[DFT (r2SCAN)] Os₂BSb (P2₁), at the lattice parameters of Fe₂BSb: theoretical band gap = 0.00 eV
[vdW-DF-C09] Ca₄AsI₅ (I4/mmm): theoretical band gap = 2.02 eV
[revTPSS] ZrNbRu₂Si₂ (Pm), at 2 GPa: theoretical band gap = 0.00 eV
[DFT (r2SCAN)] germanium monoxide (Cmce): theoretical band gap = 2.10 eV
[revPBE+U] EuTe (Fm-3m): theoretical band gap = 0.00 eV; vs measured: optical gap = 2.0 eV (NaCl structure, 300 K, absorption edge, optical absorption)
[DFT (r2SCAN)] NaLaSn₂O₆ (Fm-3m), at 10 GPa: theoretical band gap = 3.24 eV
[PBE0] Sr₂HfSnO₆ (I4/m): theoretical band gap = 6.68 eV
[optB86b-vdW] Sc3Y2N5 (I4/mmm), on the lattice of Sc3In2N5: theoretical band gap = 0.00 eV
[rev-vdW-DF2] TiMoS₃Se (P3m1), (0001) biaxial strain, ε = -0.75%: theoretical band gap = 0.00 eV
[PBE0] 4H-germanium, (0001) biaxial strain, ε = -3%: theoretical band gap = 1.24 eV
[DFT (PBE)] TaMo2N3 (P-3m1), +1.5% biaxial strain in the (10-10) plane, other dimensions held: theoretical band gap = 0.00 eV
[DFT (PBE)] manganese mononitride (I-4m2), (001) plane strained biaxially by +1.5%, remaining dimensions unchanged: theoretical band gap = 0.00 eV
[DFT (PBE)] Zn7S2Se5 (R3m), +2.25% uniaxial strain along [0001]: theoretical band gap = 1.07 eV
[DFT (PBEsol)] Ba₂LaTaO₆ (R-3), (0001) biaxial strain, ε = +1%: theoretical band gap = 3.52 eV
[DFT (r2SCAN)] MgTe (F-43m): theoretical band gap = 3.10 eV; vs measured: band gap = 3.4 eV (zincblende, direct, low temperature)
[SCAN] zinc-blende gallium nitride: theoretical band gap = 2.03 eV; vs measured: band gap = 3.24 eV (zincblende, 300 K, direct)
[HSE06@PBE] orthorhombic barium indate, ε_[100] = +2%, uniaxial: theoretical band gap = 2.19 eV; vs measured: Ba2In2O5 (Ima2): optical gap = 2.94 eV (at an unstated temperature, by diffuse reflectance spectroscopy, on a polycrystal)
[optB88-vdW] WMoS₂Te₂ (P3m1), +2.25% shear deformation between [1-100] and [0001]: theoretical band gap = 0.00 eV
[HSE03] ScCl3, sheet, on the lattice of FeCl3: theoretical band gap = 4.92 eV
[DFT (LDA)] WSnSi (Cm): theoretical band gap = 0.00 eV
[HSE06@PBE] lutetium tantalate (P-4m2): theoretical band gap = 4.52 eV
[hybrid DFT (HSE06)] CdNiO2 (P3m1), on the lattice of CdZnO2: theoretical band gap = 0.00 eV
[BLYP] bcc cobalt: theoretical band gap = 0.00 eV; vs measured: Co (P63/mmc): band gap = 0 eV (a metal, no gap)
[vdW-DF2] Mg₃GeO₄ (Cm): theoretical band gap = 2.14 eV